Simulation summary

* AlB3N4 [P-43m], under uniaxial strain of -1.5% in the [110] direction: PET-OMAD-S+D3(BJ) (machine-learned potential) strain energy Es 2.943 meV per atom, σ_uniaxial (tensile > 0) -9.402 GPa
* lead aluminum niobium oxide (Pb2AlNbO6) [Fm-3m]: HSE computed minimum vertical band gap 3.760 eV
* SnSTe [F-43m]: HSE (remark: doubtful) computed minimum vertical band gap 0.483 eV
* hexagonal diamond Si [P63/mmc], +4.5% [1-100]/[0001] shear strain: PET-MAD-S 1.6 (machine-learned potential) strain energy Es 5.917 meV per atom, tangential stress 2.128 GPa
* beta-GaSe, at p = 2 GPa: rev-vdW-DF2 lowest q = 0 optical phonon frequency ν_opt (minus sign if imaginary) 28.09 cm^-1, κl,avg (300 K) 13.65 W/(m K), κL (⊥ c, 300 K) 18.71 W/(m K), lattice thermal conductivity in the c direction at room temperature 3.543 W/(m K), mean phonon thermal conductivity κph at room temperature, excluding phonon-isotope scattering 14.28 W/(m K); vs measured: GaSe (P-6m2) at ambient pressure: thermal conductivity = 16.2 W/(m K) (single crystal, in the basal plane, 300 K, read from curves of Guseinov & Rasulov 1966), thermal conductivity = 2 W/(m K) (single crystal, along c, 300 K, read from curves of Guseinov & Rasulov 1966); GaSe (phase not stated) at ambient pressure: thermal conductivity = 9 W/(m K) (in the basal plane)
* CClN [Pmmn], at p = 1.5 GPa: HSE06+D3 (remark: without LO-TO splitting) top zone-centre optical mode 2358 cm^-1; vs measured: CClN (Pmmn) at ambient pressure: highest zone-centre phonon = 2210 cm⁻¹ (polycrystal, 78 K, Raman)
* Li2BeGeSe4 [I-4]: GGA-PBEsol Debye temperature (elastic) 258.6 K
* AlInSi2O7 [C2]: AM05 volume per atom 10.8 Å³ per atom
* Zn2TiGeO6 [R3]: PBE0+SOC computed E_gap 5.20 eV
* calcium palladium hydride (CaPdH4) [Immm]: GGA-PBEsol static dielectric constant ε0 15.4
* A15 Mo3Ir, at p = 5 GPa: GGA-PBEsol lowest q = 0 optical phonon frequency ν_opt (minus sign if imaginary) 91.89 cm^-1
* Cu2Sb-type MnAlGe [P4/nmm]: GGA-PBEsol density of states N(E) averaged over approximately EF ± 0.4 eV 0.564 states/eV per atom, spin polarization near the Fermi level -40.58 %, largest single-site spin moment (m_max) 1.767 μ_B; vs measured: ordered moment = 1.7 μB (Cu2Sb type, for Mn, M(I) site)
* face-centered cubic Pt: GGA-PBEsol bulk resistivity at room temperature 7.8 μΩ cm; vs measured: resistivity = 10.7 μΩ cm (printed as conductivity)
* sodium oxide (NaO3) [P21]: MACE-MPA-0 (machine-learned potential) (remark: without LO-TO splitting) top zone-centre optical mode 969 cm^-1
* Ir2RhP3I5Cl [Cm]: r2SCAN+D3(BJ) density ρ 6.957 g/cm^3, avg. NN distance rNN 2.449 angstrom, unit-cell parameter a 6.392 angstrom, lattice constant b 11.06 angstrom, lattice constant c 8.438 angstrom, conventional-cell β 90.12 °
* iron rhodium cobalt silicide (FeRhCoSi) [F-43m], under uniaxial strain of +1% in the [001] direction: PBEsol+DMFT largest screened d-shell local moment in the paramagnetic phase 2.685 μ_B, largest unscreened (instantaneous) d-shell local moment 2.850 μ_B